Simulation summary

r²SCAN predicts that EuAl₂S₄ (Fddd, No. 70) has a formation energy from the elements of -1.67 eV per atom. r²SCAN gives Sc₂SnO₅ (Cmc2₁, No. 36) a formation energy from the elements of -3.07 eV per atom. r2SCAN+rVV10 predicts that Ba4Ag4Si2Te9 (Pbam) has a formation energy from the elements of -1.00 eV per atom. When RhO2 (P42/mnm) is measured, the formation enthalpy is -244.9 kJ/mol (powder, 298.15 K, solid-state EMF cell). r²SCAN gives RhO₂ (Pa3̄, No. 205) a formation energy from the elements of -0.90 eV per atom. r2SCAN+rVV10 predicts that ZnB₂C₈N₈ (P3̄m1, No. 164) has a formation energy from the elements of 0.21 eV per atom. r²SCAN gives Li2CoIn8 (P4/mmm) a formation energy from the elements of -0.13 eV per atom. HSE06 predicts that cubic BAs (F4̄3m, No. 216) has a formation energy from the elements of -0.11 eV per atom. r2SCAN+rVV10 predicts that Hg₂PO₃F (Ibam, No. 72) has a formation energy from the elements of -1.69 eV per atom. r²SCAN predicts that Ba8SrB6N12 (Pm-3m) has a formation energy from the elements of -1.23 eV per atom. r²SCAN gives ordered CuIn₀.₅Al₀.₅S₂ (I4̄2m, No. 121) a formation energy from the elements of -0.81 eV per atom. HSE06 predicts that ScAlN2 (Pna21) has a formation energy from the elements of -1.61 eV per atom. r2SCAN+rVV10 predicts that Li₃ErI₆ (C2, No. 5) has a formation energy from the elements of -1.46 eV per atom. r²SCAN gives Fe₃Sn₄ (C2/m, No. 12) a formation energy from the elements of 0.12 eV per atom. r2SCAN+U gives ScV2O4 (I41/amd) a formation energy from the elements of -2.90 eV per atom. r2SCAN+rVV10 predicts that La3ZnCl3 (Pm-3m) has a formation energy from the elements of -1.77 eV per atom. r²SCAN predicts that CdSc2O4 (Fd-3m) has a formation energy from the elements of -3.12 eV per atom. r2SCAN+rVV10 predicts that CeS₂Br₂ (C2/m, No. 12) has a formation energy from the elements of -1.53 eV per atom. r²SCAN gives Sc₂Mg₂Ti (I4/mmm, No. 139) a formation energy from the elements of -0.02 eV per atom. r²SCAN predicts that SrAgP (P6₃/mmc, No. 194) has a formation energy from the elements of -0.89 eV per atom. r2SCAN+U gives Mg₂V₄O₉ (Cc, No. 9) a formation energy from the elements of -2.64 eV per atom. r²SCAN gives Zr3RuO (Pnma) a formation energy from the elements of -1.43 eV per atom. In the lab, Li2MoO4 (R-3) shows a formation enthalpy of -363.36 kcal/mol (298 K). r²SCAN predicts that Li2MoO4 (R-3) has a formation energy from the elements of -2.32 eV per atom. r²SCAN predicts that LaRh₃Zn₂ (P6/mmm, No. 191) has a formation energy from the elements of -0.59 eV per atom. r²SCAN predicts that Ba₃Cr₂S₆ (R3̄c, No. 167) has a formation energy from the elements of -1.80 eV per atom.